DFT results

According to r2SCAN, Pt3Ca in R-3m has a ħω_p of 3.62 eV, a Fermi-surface rms average of v_F of 4.23 ×10⁵ m/s, a resistivity–mean free path product (ρλ) of 17.7 ×10⁻¹⁶ Ω m², a minimum plasma frequency of 2.35 eV, a largest principal plasma frequency of 4.11 eV and a product of resistivity and electron mean free path along the most favourable axis of 14.1 ×10⁻¹⁶ Ω m².

According to r2SCAN, AlZn4Ag3Sr2 in P-4m2 has an average Sr Bader charge of 1.40 e, an average Ag Bader charge of -0.73 e, an average Zn Bader charge of -0.27 e and an average Al Bader charge of 0.49 e.

At the HSE06 level, silver antimony sulfide (AgSbS2) in P21/m shows a calculated direct band gap of 1.70 eV, a calculated fundamental gap including spin–orbit effects of 1.42 eV and a calculated E_g^dir (with SOC) of 1.67 eV. When AgSbS2 (miargyrite, monoclinic, Cc) is measured, the band gap is 1.72 eV (powder, diffuse reflectance spectroscopy).

According to r2SCAN, SnLa12Ge5 in Immm has a mean atoms-in-molecules (AIM) basin volume for La of 29.9 Å^3, a mean atoms-in-molecules (AIM) basin volume for Sn of 47.0 Å^3 and a mean atoms-in-molecules (AIM) basin volume for Ge of 31.3 Å^3.

According to r²SCAN+U+rVV10, MnKCl4 in C2/c has a Néel temperature of 18 K, a mean-field ordering temperature of 37 K, a Θ_CW of -26 K, a magnon energy bandwidth of 5.4 meV, a spin-wave velocity v_sw (maximum) of 2.1 km/s and a velocity of the slowest spin waves of 0.99 km/s.

At the r2SCAN level, VMnNiS4 in Imma shows a Ni 3d partial density of states at the Fermi level per eV per Ni atom of 0.52, a Mn 3d partial density of states at the Fermi level per eV per Mn atom of 0.12, a V 3d partial density of states at the Fermi level per eV per V atom of 0.59 and a S 3p partial density of states at the Fermi level per eV per S atom of 0.13.

According to r²SCAN+rVV10, Ba2AsN2 in C2/m has a mean atomic volume of 27.1 Å3/atom.

According to r²SCAN+rVV10, SnAuF6 in P-1 has an in-plane conduction-band effective mass of 31 m₀, an electron density-of-states effective mass of 22 m₀, a 300 K effective density of conduction-band states N_C of 2.7e+21 cm^-3, a CB1–CB2 separation within the CBM spin channel of 0.99 eV, a m_h* of 14 m₀ and a hole effective mass parallel to the layers of 10 m₀.

According to r2SCAN, La2Ni3Si in P63/mmc has an Im ε_inter at ħω = 3 eV of 15 and an Im ε_inter at ħω = 5 eV of 9.4.

At the r2SCAN level, GdLu3S6 in P21/m shows a μ_0M of 0.37 T.

At the r2SCAN level, BiZnMg6 in Amm2 shows a Bi NQCC (absolute value) of 74.6 MHz and a highest nuclear quadrupole resonance frequency of bismuth of 12.4 MHz.

According to r2SCAN, Au3Ba6Sb in P21/m has a mean atoms-in-molecules (AIM) basin volume for Ba of 35.7 Å^3, a mean atoms-in-molecules (AIM) basin volume for Au of 50.6 Å^3 and a mean atoms-in-molecules (AIM) basin volume for Sb of 58.4 Å^3.

At the r2SCAN level, ordered Hf0.5Ti1.5CAs in P3m1 shows an E_form of -1.01 eV per atom.

At the r2SCAN level, Ru4VNb5 in P4/mmm shows a net magnetic moment μ of 0.00 μ_B/atom.

At the r²SCAN shifted to the HSE06 gap level, Zn2NpO10P2 in C2/m shows an energy at which direct absorption first reaches 1 per micrometre of 3.84 eV, a calculated optical absorption onset relative to E_g of 0.57 eV, an energy at which direct absorption first reaches 10 per micrometre of 4.25 eV, a direct contribution to the absorption coefficient at 589 nm of 0.00 per μm and a photovoltaic efficiency limit of a 0.5 μm film from direct optical transitions of 0.2 %.

At the r2SCAN level, Ag2Ca in P6/mmm shows a 400–700 nm absorption cross section per volume of a sphere in water in the small-particle limit of 31 μm²/μm³ and a 700–1350 nm absorption cross section per volume of a sphere in water in the small-particle limit of 7.2 μm²/μm³.